Ca3Sc4O9 (R3) by MACE-MPA-0 (machine-learned potential) → volume per atom 13.3 Å^3/atom
tantalum(IV) selenide (P-6m2) by r2SCAN+D3(BJ) (remark: without LO-TO splitting) → highest Γ-point phonon frequency 269 cm-1
MnFe2Al3 (P4/mmm), at 4 GPa by GGA-PBEsol → lowest q = 0 optical phonon frequency ν_opt (minus sign if imaginary) 179.4 cm-1
SeS (P1), +1.5% biaxial strain in the (010) plane by HSE06+D3 (remark: without LO-TO splitting) → highest Γ-point phonon frequency 469 cm-1
Ti2TaMo2 (R-3m) by MACE-MPA-0 (machine-learned potential) → shear modulus (VRH average) 66.50 GPa, E_VRH 178.6 GPa, elastic modulus C11 272.9 GPa, elastic modulus C12 141.0 GPa, elastic modulus C13 152.6 GPa, elastic modulus C33 267.3 GPa
W2SeS2Te (Cm), +0.5% uniaxial strain parallel to [001] by r2SCAN+rVV10 → longest W bond length in the first coordination shell 2.712 Å, mean strain normal to the load axis -0.119 %
MgCd4O5 (I-4), -0.75% uniaxial strain parallel to [001] by GGA-PBEsol → volume per atom 15.1 Å^3/atom
hexagonal Mn3Ge (P63/mmc), -2.25% uniaxial strain parallel to [0001] by OFR2 → D(E) averaged from about 0.2 eV below to about 0.2 eV above E_F 0.641 states/eV per atom, spin polarisation near the Fermi level -22.76 %, maximum local spin moment 3.156 μB [experimental value: unstrained Mn3Ge (hexagonal, breathing kagome, P63/mmc): ordered moment = 2.2 μB (for Mn, 10 K, polarized neutron diffraction)]
W2ZrTiN4 (P3m1) by PET-OMAD-S (machine-learned potential) → elastic modulus C44 139.5 GPa, ν_VRH 0.287, polycrystalline P-wave velocity 6.495 km/s, isotropic aggregate V_S 3.551 km/s, Debye characteristic temperature from elastic data 543.3 K
Sc2ZnO4 (R3m) by HSE06 → calculated direct gap E_g,dir 4.663 eV
β-cristobalite silicon(IV) oxide (I-42d) by r²SCAN → volume per atom 15.0 Å^3/atom [experimental value: SiO2 (P3221): volume = 12.56 Å³/atom (298 K, diffraction)]
distrontium stannate (Cmce), at p = 10 GPa by HSE06 → volume per atom 13.8 Å^3/atom